Computed values

HSE06 run on wurtzite-stannite CZSiS, Sb incorporated on the Zn sublattice (Sb_Zn), 1 in 4 finished: calculated largest gap near EF = 1.085 eV, calculated energy separation between the highest filled and lowest empty states = 1.085 eV, total spin moment per cell = 1 μB, highest spin magnetic moment among all atomic sites = 0.324 μB; vs expt.: undoped Cu2ZnSiS4 (orthorhombic, wurtzite-derived, Pmn21): band gap 3.25 eV
HSE12 run on orthorhombic ordered BeHgS0.5Te1.5 in Pmm2 finished: calculated largest gap near EF = 1.234 eV, calculated energy separation between the highest filled and lowest empty states = 1.234 eV
HSE06 run on post-perovskite magnesium metagermanate in Cmcm, In incorporated on the Ge sublattice (In_Ge), 25% In finished: calculated largest gap near EF = 3.123 eV, calculated energy separation between the highest filled and lowest empty states = 0.000 eV, total spin moment per cell = 1 μB, highest spin magnetic moment among all atomic sites = 0.216 μB; vs expt.: undoped MgGeO3 (Pbca): optical gap 5.68 eV (polycrystal, 295 K, diffuse reflectance)
HSE06+D3(BJ) run on trigonal Bi5SbS4Te5 in P3m1, Br incorporated on the S sublattice (Br_S) (site 1 of 4), 1 in 12 finished: calculated largest gap near EF = 0.391 eV, calculated energy separation between the highest filled and lowest empty states = 0.000 eV
HSE06 run on triclinic CaGe2O5, As incorporated on the O sublattice (As_O) (site 1 of 5), 1 in 20 finished: calculated largest gap near EF = 1.759 eV, calculated energy separation between the highest filled and lowest empty states = 1.759 eV, total spin moment per cell = 1 μB, highest spin magnetic moment among all atomic sites = 0.367 μB
HSE06 run on tetragonal IrMnO4 (iridium manganese oxide) in I4_1md, neutral native O interstitial (O_i), 24-atom cell (remark: doubtful: the cells may be in different spin or electronic states, so their differences needn't come from the stated change) finished: calculated largest gap near EF = 1.165 eV, calculated energy separation between the highest filled and lowest empty states = 1.165 eV, total spin moment per cell = 0.000 μB, highest spin magnetic moment among all atomic sites = 2.928 μB
HSE06 run on trigonal mercury oxide (HgO) in P3_221, Ir incorporated on the Hg sublattice (Ir_Hg), 1 in 12 finished: calculated largest gap near EF = 0.542 eV, calculated energy separation between the highest filled and lowest empty states = 0.436 eV, total spin moment per cell = 1 μB, highest spin magnetic moment among all atomic sites = 0.595 μB; vs expt.: undoped HgO (Pnma): band gap 2.2 eV (at an unstated temperature)
HSE06 run on cubic antiperovskite Ca3SnO, Ba incorporated on the Ca sublattice (Ba_Ca), 1 in 21 finished: calculated largest gap near EF = 0.234 eV, calculated energy separation between the highest filled and lowest empty states = 0.234 eV
HSE06 run on BaCaBiBr in R-3m finished: calculated largest gap near EF = 2.453 eV, calculated energy separation between the highest filled and lowest empty states = 2.453 eV
LDA run on rhombohedral Y2CBr2 in R-3m, Ge incorporated on the C sublattice (Ge_C), 1 in 7 finished: calculated largest gap near EF = 0.553 eV, calculated energy separation between the highest filled and lowest empty states = 0.553 eV
PBEsol+D3 run on tetragonal ordered LiIn0.5Al0.5Se2 in I-42m, neutral In on the Al site (In_Al), 40-atom cell finished: calculated largest gap near EF = 1.552 eV, calculated energy separation between the highest filled and lowest empty states = 1.552 eV
HSE12s run on trigonal AuAgF6 (gold silver fluoride) in P312, Cu incorporated on the Ag sublattice (Cu_Ag), 1 in 6 finished: calculated largest gap near EF = 1.774 eV, calculated energy separation between the highest filled and lowest empty states = 1.774 eV